First-principles data

* GaTe, 2D form, in-plane εxx = εyy = +1.6%: PET-OMat-S+D3(BJ) (machine-learned potential) lowest zone-centre optic mode frequency (negative when imaginary) 40.70 1/cm
* tetragonal BaCaBi (#139): PBE lowest zone-centre optic mode frequency (negative when imaginary) 20.05 1/cm
* rhombohedral RbYS2 (#166), under biaxial strain of +2% in the (11-20) plane: PBE lowest zone-centre optic mode frequency (negative when imaginary) 63.66 1/cm
* BN, 2D form, uniaxial ε = +1.2% along the shortest lattice translation: PET-MAD-S 1.6 (machine-learned potential) lowest zone-centre optic mode frequency (negative when imaginary) 700.0 1/cm
* orthorhombic Ag2S (#63), biaxially strained by -1.5% in the (001) plane, cell otherwise fixed: MACE-MPA-0 (machine-learned potential) (remark: doubtful: it relaxed to a cell whose proportions differ from the given one's by over 8%) lowest zone-centre optic mode frequency (negative when imaginary) 41.71 1/cm
* BaSrZr2O6 (Pmm2): SevenNet-l3i5 (machine-learned potential) lowest zone-centre optic mode frequency (negative when imaginary) 51.99 1/cm
* trigonal ordered Ga0.5Al0.5N (#156), under biaxial strain of +1% in the (0001) plane: PBE lowest zone-centre optic mode frequency (negative when imaginary) 117.2 1/cm, orientationally averaged electronic relative permittivity εr,∞ 5.250, directionally averaged long-wavelength refractive index 2.291, ne − no 0.026 [lab value: Ga0.5Al0.5N (alloy, P63mc): electronic permittivity 4.4 (film, in the basal plane, infrared ellipsometry)]
* orthorhombic ordered VW0.5Mo0.5Si4 (#35): PET-OMAD-S (machine-learned potential) lowest zone-centre optic mode frequency (negative when imaginary) 132.8 1/cm
* orthorhombic YSc2B2N5 (#71): SevenNet-0 (machine-learned potential) lowest zone-centre optic mode frequency (negative when imaginary) -535.3 1/cm
* L12 Ni3Mn: MEAM (force field) lowest zone-centre optic mode frequency (negative when imaginary) 212.7 1/cm
* rhombohedral ordered Ge0.25Si0.75 (#160): PET-OMat-S (machine-learned potential) lowest zone-centre optic mode frequency (negative when imaginary) 94.50 1/cm
* orthorhombic PtCo6CuAl8 (#47): SevenNet-l3i5 (machine-learned potential) lowest zone-centre optic mode frequency (negative when imaginary) 59.17 1/cm
* trigonal Cd2HgS3 (#156), under biaxial strain of -1% in the (0001) plane: Stillinger-Weber (force field) lowest zone-centre optic mode frequency (negative when imaginary) 60.55 1/cm
* trigonal GaAlSbBi (#156), under biaxial strain of +0.75% in the (0001) plane: PET-OMat-S (machine-learned potential) lowest zone-centre optic mode frequency (negative when imaginary) 35.96 1/cm
* monoclinic Co3CuTe4 (#10): MACE-MPA-0 (machine-learned potential) lowest zone-centre optic mode frequency (negative when imaginary) 44.29 1/cm
* orthorhombic InB2Sb2As (#44): PET-OMat-S (machine-learned potential) lowest zone-centre optic mode frequency (negative when imaginary) 68.73 1/cm
* orthorhombic CaBr2: PBEsol lowest zone-centre optic mode frequency (negative when imaginary) 37.43 1/cm
* chalcopyrite CuGaSe2 (I-42d): PBE lowest zone-centre optic mode frequency (negative when imaginary) 62.55 1/cm
* trigonal ZnNiBi2 (#164): vdW-DF-C09 lowest zone-centre optic mode frequency (negative when imaginary) 84.04 1/cm
* L12 Cu3Ag (#221), biaxially strained by +2% in the (001) plane, cell otherwise fixed: PET-OMat-S (machine-learned potential) lowest zone-centre optic mode frequency (negative when imaginary) 106.4 1/cm
* willemite-II Si3N4, under biaxial strain of +2% in the (001) plane: PBEsol lowest zone-centre optic mode frequency (negative when imaginary) 266.3 1/cm, orientationally averaged electronic relative permittivity εr,∞ 4.787, directionally averaged long-wavelength refractive index 2.188, ne − no -0.017 [lab value: unstrained Si3N4 (phase not stated): electronic permittivity 4, refractive index 2.1 (single crystal, 298 K, bulk crystalline)]
* tetragonal LaOCl (P4/nmm), +1.5% biaxial strain in the (001) plane: PBE lowest zone-centre optic mode frequency (negative when imaginary) 90.46 1/cm, orientationally averaged electronic relative permittivity εr,∞ 4.291, directionally averaged long-wavelength refractive index 2.071, ne − no -0.060
* Co2NiAg (Pmm2): MACE-MPA-0 (machine-learned potential) lowest zone-centre optic mode frequency (negative when imaginary) 89.14 1/cm
* MgCdZnO3 (P21): MACE-MPA-0+D3(BJ) (machine-learned potential) lowest zone-centre optic mode frequency (negative when imaginary) 51.16 1/cm